DFT results

compound  symmetry  system  method  remark  volume [Å³ per atom]  expt.
Rb4HCl3  Pm-3m  -  PET-OMAD-S (machine-learned potential)  -  34  -
cadmium(II) selenide  P4_2/mnm  -  r²SCAN  -  30  CdSe (P63mc): volume = 28.05 Å³/atom (diffraction)
NiGe2  I4/mcm  -  r²SCAN  -  14  -
CdHgS2  Pmc2_1  -  r²SCAN  -  26  -
SrCuSF  P4/nmm  -  PBEsol  -  16  volume = 16.94 Å³/atom (diffraction)
Sc3Ti3In2  Amm2  -  HSE06  doubtful  21  -
Zn5S4Te  I-4m2  -  HSE06  -  22  -
CuAlGaS3Br  Cm  -  PET-MAD-S 1.6 (machine-learned potential)  -  22  -
HfPt2Si2  I4/mmm  -  r²SCAN  -  16  -
HfSnO4  Pmmm  -  r²SCAN  -  12  -
NbZn2  I4/mmm  -  rev-vdW-DF2  -  15  NbZn2 (P63/mmc): volume = 15.02 Å³/atom (diffraction)
Rb2WOCl5  I4mm  -0.75% uniaxial strain along [001]  PBEsol  -  26  -
Cd2MgSeTe2  P3m1  -  PET-OMAD-S (machine-learned potential)  -  32  -
WTiSiC3  P3m1  -  PBEsol  -  12  -
LaBiScAlO6  R3  -  MACE-MPA-0 (machine-learned potential)  -  12  -
LiAuC2  P-6m2  -  r²SCAN  -  16  -